DFT results

crystal, space group, system, functional, remark, volume [Å³ per atom], experiment
NbSiCSn, "P3m1, No. 156", -, GGA-PBE, -, 18.6, -
Li2MnFeO4, "P2, No. 3", -1% biaxial strain in the (001) plane, GGA-PBE, -, 9.1, -
CaCuF3, "P2/m, No. 10", -, PET-MAD-S 1.6 (machine-learned potential), -, 16.7, -
Sr3Ge2As4, P21/c, -1% biaxial strain in the (001) plane, PET-MAD-S 1.6 (machine-learned potential), -, 27.3, unstrained Sr3Ge2As4 (P21/c): volume = 27.21 Å³/atom (diffraction)
In4Ga2P5As, "Pm, No. 6", +1% biaxial strain in the (100) plane, PET-OMAD-S (machine-learned potential), -, 24.2, -
LiSb3O8, "P2_1/c, No. 14", at 9 GPa, GGA-PBEsol, -, 10.8, LiSb3O8 (P21/c) at ambient pressure: volume = 11.20 Å³/atom (diffraction)
Ti4AlSiC2, Pm, at 5 GPa, GGA-PBE, -, 13.1, -
In3AlB2N6, "Cm, No. 8", at 2.5 GPa, MACE-MPA-0 (machine-learned potential), -, 11.1, -
Mg2Hg4S5Se, "P3m1, No. 156", -, PET-OMat-S (machine-learned potential), -, 26.3, -
wolfram, "Fm-3m, No. 225", -, GGA-PBEsol, -, 16.0, "W (Im-3m): volume = 15.85 Å³/atom (298 K, diffraction)"
YScIn2N4, "P4/mmm, No. 123", -, GGA-PBEsol, -, 12.8, -
zinc metagermanate ilmenite, -, at 3 GPa, PET-OMAD-S (machine-learned potential), -, 9.8, -
TiSnN2, "R-3m, No. 166", at 7.5 GPa, r2SCAN+rVV10, -, 11.7, -
Ta2W3C2N3, "P3m1, No. 156", +1% biaxial strain in the (0001) plane, GGA-PBEsol, -, 10.6, -
InGaN2, P3m1, at 6 GPa, PET-OMAD-S (machine-learned potential), -, 12.9, -
MgZnHfSe4, C2/m, -, GGA-PBE, -, 24.2, -
Ru2Ni2CuAl5, "P2/m, No. 10", +1.2% uniaxial strain along [001], GGA-PBEsol, -, 12.6, -
RuCo2Cu, "C2/m, No. 12", +1.2% uniaxial strain along [010], SevenNet-0 (machine-learned potential), not the ground state, 12.0, -
Cd2AsCl, "R3m, No. 160", +2.4% biaxial strain in the (0001) plane, CHGNet 0.3.0+D3(BJ) (machine-learned potential), doubtful: it relaxed to a cell whose proportions differ from the given one's by over 8%, 28.4, -
Li2AgCl3, "Immm, No. 71", +0.8% biaxial strain in the (100) plane, GGA-PBEsol, -, 18.1, -
aluminium nitride, -, -, PET-OMAD-S+D3(BJ) (machine-learned potential), -, 10.3, volume = 10.43 Å³/atom (diffraction)
ordered Sc0.6In0.4N, "C2/m, No. 12", -2.25% uniaxial strain along [001], PET-OMat-S+D3(BJ) (machine-learned potential), -, 11.7, -
Ga3SbAs2, "P3m1, No. 156", -, PET-MAD-S 1.6 (machine-learned potential), -, 24.8, -
CuAu-type In0.5Ga0.5P, -, -2% biaxial strain in the (001) plane, LDA, -, 21.5, -
Ga2Se2Te, "R3m, No. 160", -, LDA, -, 22.4, Ga2Se2Te (I41md): volume = 28.26 Å³/atom (diffraction)
Fe2Co3Pt3, P4mm, +1% uniaxial strain along [100], PET-OMat-S (machine-learned potential), -, 13.0, -
LiVSe2, "R-3m, No. 166", at 2 GPa, PET-OMat-S (machine-learned potential), -, 17.9, -
PbZr3C2Ge2, Cmm2, -, PET-MAD-S 1.6 (machine-learned potential), -, 21.9, -
Ni2InSb, "Pmn2_1, No. 31", -4.5% uniaxial strain along [001], RPBE, -, 17.3, -
Ir2GeSi2, I4/mmm, +2.25% biaxial strain in the (001) plane, LDA, -, 16.1, -
WMoN2, P63/mmc, -, rSCAN, -, 10.0, -
half-Heusler MnCoSb, F-43m, -, MACE-MPA-0 (machine-learned potential), -, 17.9, -